Calculated properties

| crystal | symmetry | theory | cell volume per atom [Å³/atom] | expt. |
|---|---|---|---|---|
| ordered Hf0.875Zr0.125O2 | P1 | r2SCAN+rVV10 | 11.1 | - |
| CaI2 | P-3m1 | r2SCAN+rVV10 | 40.2 | - |
| LiTi4N4 | I4/m | GGA-PBEsol | 10.3 | - |
| Zn2GaAsS2 | Cmc21 | r²SCAN | 20.7 | - |
| Nd2Be2O5 | C2/c | r²SCAN | 11.0 | - |
| KNiF5 | Pna21 | r²SCAN | 13.8 | - |
| Cu2B2Se3S | C2 | r²SCAN | 16.1 | - |
| Zr8C3N4 | C2/m | r²SCAN | 13.3 | - |
| Cs3YBiSb | Pbcm | r²SCAN | 52.4 | - |
| In2SnO5 | Pnma | HSE | 12.5 | - |
| strontium dioxide | I4/mmm | PBE0 | 13.9 | volume = 13.76 Å³/atom (diffraction) |
| HfBi | P4/nmm | r2SCAN+D4 | 26.7 | - |
| Zn4Be13S16 | C2 | r²SCAN | 15.6 | - |
| KHf2SbS6 | C2/m | r2SCAN+rVV10 | 27.7 | - |
| Nb12AlSnSb2 | Fm-3 | r²SCAN | 18.3 | - |
| beryllium orthovanadate | C2 | r²SCAN | 10.3 | - |
| Li3Bi2Te | P4/nmm | r2SCAN+rVV10 | 25.5 | - |
| AgAu3I4 | C2 | HSEsol | 33.4 | - |
| dolomite-type SrSn(BO3)2 | R-3 | r²SCAN | 11.9 | volume = 11.82 Å³/atom (diffraction) |
| Cu6BeAl | Fm-3m | r²SCAN | 11.4 | - |
| NbNOF6 | P-1 | r2SCANh | 13.9 | - |
| LiDy2VO6 | Pm | r²SCAN | 12.7 | - |
| BaSb2O6 | P-31m | r²SCAN | 15.8 | volume = 15.59 Å³/atom (294 K, diffraction) |
| Sr5Bi2O2 | P4/mmm | r2SCAN+rVV10 | 28.5 | - |
| Zr4C3O | Pm-3m | r²SCAN | 12.8 | - |
| divanadium hydride | C222 | GGA-PBEsol | 9.5 | - |
| TaO(AsO4) | P212121 | r²SCAN | 15.2 | - |
| Mg3Si5As6 | R3 | r2SCANh | 22.8 | - |
| Tl3GeTe3 | R-3 | r2SCAN+rVV10 | 35.3 | - |
| CoSc(BO3)2 | R-3 | r²SCAN | 8.9 | - |
| Zr4CN3 | P-3m1 | r²SCAN | 12.6 | - |
| Sn7Te3S10Cl8 | P1 | r2SCAN+rVV10 | 28.6 | - |